We ran revPBE on rhombohedral Sn2CGe (R3m, no. 160) and found that its computed band gap is 0.00 eV.
When tetragonal Pd5CdAs (P4/mmm, no. 123) (-1.5% uniaxial deformation along [001]) is calculated with DFT-PBE, the mean transverse strain ε_trans is 0.545 %.
We ran r²SCANh on HfTiSi2O8 (Pmmm) (-4.5% biaxial strain in the (010) plane) and found that its computed band gap is 2.66 eV.
We ran DFT-PBE on Mn4N (Pm-3m) (-1.2% biaxial strain in the (111) plane) (remark: doubtful: it includes the strain energy of another functional's geometry) and found that its energy relative to the unstrained structure is 16.35 meV per atom.
When PtAl (P4/mmm) is calculated with DFT-PBEsol, the volume per atom is 14.4 Å^3/atom.
When rhombohedral TaNb2V2N5 (R3m, no. 160) (at a pressure of 2 GPa) is calculated with DFT-PBE, the ΔV/V_0 is -0.641 %.
When monoclinic ordered PtGe0.25Si0.75 (Pm, no. 6) ((100)-plane biaxial strain: -1.2%) is calculated with DFT-r2SCAN, the longest Pt–X distance (X = first-shell neighbor) is 3.047 Å and the lattice strain perpendicular to the (100) planes is 1.235 %.
When ZnSiO3 (Pnma) is calculated with DFT (LDA) (remark: doubtful: it includes the strain energy of another functional's geometry), the E_f is -2.46 eV atom⁻¹. In the lab, ZnSiO3 (orthorhombic, Pbca) shows a formation enthalpy of -1232 kJ/mol.
We ran PBE+D3(BJ) on tetragonal gallium phosphate (GaPO4) (I-4, no. 82) and found that its G_H is 18.59 GPa, its Hill-averaged Young's modulus is 45.24 GPa, its elastic stiffness c11 is 53.38 GPa, its elastic stiffness c12 is -4.61 GPa and its elastic stiffness c13 is 26.03 GPa.
We ran HSE06@PBE on trigonal WMoS2Se2 (P3m1, no. 156) ((0001)-plane biaxial strain: +3%) and found that its computed direct gap E_g,dir is 1.776 eV. Experimentally, WMoS2Se2 (alloy, P63/mmc) has an optical gap of 1.74 eV (nanostructure, UV-Vis absorbance).
We ran DFT-PBE on face-centered cubic silver and found that its volume per atom is 17.8 Å^3/atom. Measurements on it find a volume of 16.87 Å³/atom (diffraction).
We ran DFT-r2SCAN on hexagonal PdFe5 (P-6m2, no. 187) (constrained to the PdNi5 lattice) and found that its computed band gap is 0.00 eV.